Calculated properties

| formula | space group | system | functional | remark | result | expt. |
|---|---|---|---|---|---|---|
| Cu₂SnTe₂S | Cmc2₁ | - | HSE06 with spin-orbit coupling | - | HSE06 band gap including spin–orbit coupling 0.52 eV | - |
| cotunnite (PbCl₂) | Pnma | - | QSGW with the vertex | - | vertex-corrected QSGW band gap 6.06 eV; lowest direct QP bandgap (QSGW incl. vertex correction) 6.22 eV | band gap = 4.88 eV (orthorhombic, 298 K), band gap = 4.86 eV (probably a direct gap, at an unstated temperature, from optical spectra, on microcrystals embedded in NaCl) |
| CaMg2P2 | P-3m1 | - | HSE06 | - | theoretical band-gap energy 2.08 eV | - |
| AuInF₆ | P-1 | NM calculation | r²SCAN | - | mean atomic volume 14.6 A^3/atom | - |
| Mg3Ag2Cd3 | P-62m | - | r²SCAN | - | ΔEf -0.13 eV per atom | - |
| (110) Y₁₂Ni₆Cd surface | Im-3 | - | r²SCAN | on (110), C next to Y, H to Ni and Y | Ea(CH₄* dissociation, r2SCAN) 0.79 eV; r2SCAN E_act for surface dissociation of CH₄ (gas-phase initial state) 0.595 eV; E_ads(dissociated CH₄, adjacent fragments, r2SCAN) -1.18 eV; r²SCAN transition state energy for dissociative chemisorption of CH₄ 0.60 eV | - |
| ordered Bi₂Se₀.₅S₂.₅ | P2₁/m | - | HSE06 | - | theoretical band-gap energy 1.88 eV | - |
| ordered Mg₀.₅Hg₀.₂₅Cd₀.₂₅Se | I-42m | - | r2SCAN+rVV10 | - | modulus of rigidity 15 GPa; Young's modulus 41 GPa | - |